First-principles data

## In4P3N [Cm]
DFT (LDA) results
calculated VBM–CBM gap: 0.00 eV

## 3R-MoTe2 [R3m], -1.5% biaxial strain in the (0001) plane
DFT-HSE06 results
calculated VBM–CBM gap: 1.33 eV
experiment: unstrained MoTe2 (2H, P63/mmc): band gap = 1.0 eV (bulk, indirect)

## MgAg₂SnSe₄ (magnesium silver tin selenide) [P4̄2m, tetragonal]
DFT (LDA) results
calculated VBM–CBM gap: 0.00 eV

## YRuIn₅ intermetallic [P4/mmm, tetragonal]
WC results
calculated VBM–CBM gap: 0.00 eV

## KClF2 [R-3m]
DFT-HSE06 results
remark: doubtful: the cell's symmetry or starting geometry may have kept it from a lower structure
calculated VBM–CBM gap: 5.27 eV

## MnCo₄Cd₂In intermetallic [Pmmm, orthorhombic], at the lattice parameters of MnCo₄Al₂In
DFT-PBEsol results
calculated VBM–CBM gap: 0.00 eV

## Rb2NaLiS2 [P-4m2], on the lattice of K2NaLiS2
rMGGAC results
calculated VBM–CBM gap: 4.34 eV

## InGa3Al3P7 [R3m], on the lattice of InGa3Al3As7
DFT-HSE06 results
calculated VBM–CBM gap: 1.54 eV

## indium monosulfide [R3m, rhombohedral], -1.2% equibiaxial strain in (0001)
HSEsol results
calculated VBM–CBM gap: 1.81 eV
experiment: unstrained InS (Pnnm): band gap = 1.9 eV (single crystal, 300 K, optical measurements)

## Al₄P₃As [Amm2, orthorhombic], -1.5% equibiaxial strain in (010)
TASK results
calculated VBM–CBM gap: 2.07 eV

## Mg₂CdO₃ (magnesium cadmium oxide) [P3̄m1, trigonal]
HSE12 results
calculated VBM–CBM gap: 4.06 eV

## alumina [C2/m, monoclinic]
DD-RSH-CAM+SOC results
calculated VBM–CBM gap: 8.74 eV
experiment: Al2O3 (phase not stated): band gap = 8.7 eV (approximate value)

## Sc₃AlN₄ (scandium aluminum nitride) [R3̄m, rhombohedral]
vdW-DF-cx results
calculated VBM–CBM gap: 0.18 eV

## Sc₂GaN₃ (scandium gallium nitride) [Pmmm, orthorhombic]
DFT-HSE06 results
calculated VBM–CBM gap: 1.68 eV

## AcGaF₆ (actinium gallium fluoride) [R3̄m, rhombohedral], at p = 8 GPa
r2SCAN+D3(BJ)-ATM+SOC results
calculated VBM–CBM gap: 7.63 eV

## TaPt₂S₂Se₄ [P3m1, trigonal]
HISS+SOC results
calculated VBM–CBM gap: 0.00 eV

## ZrNi2Si2 [I4/mmm]
LDA (VWN) results
calculated VBM–CBM gap: 0.00 eV

## Y4AsS3 [I4/mmm], on the lattice of Y4SbS3
DFT-HSE06 results
calculated VBM–CBM gap: 0.00 eV

## MgZn3S2Se2 [R3m]
CAM-B3LYP+SOC results
calculated VBM–CBM gap: 5.12 eV

## HfZr₄ intermetallic [Immm, orthorhombic], +1% equibiaxial strain in (010)
DFT-HSE06 results
calculated VBM–CBM gap: 0.00 eV

## In6P2AsSb3 [P3m1]
r2SCAN+D3(BJ) results
calculated VBM–CBM gap: 0.00 eV

## GaNbO4 [C2/m]
B3LYP+SOC results
calculated VBM–CBM gap: 5.44 eV

## ScGa6AlN8 [P-42m]
DFT-HSE06 results
calculated VBM–CBM gap: 3.70 eV

## Sr₂STe [P4/mmm, tetragonal], at the lattice parameters of Ba₂STe
DFT-HSE06 results
calculated VBM–CBM gap: 3.07 eV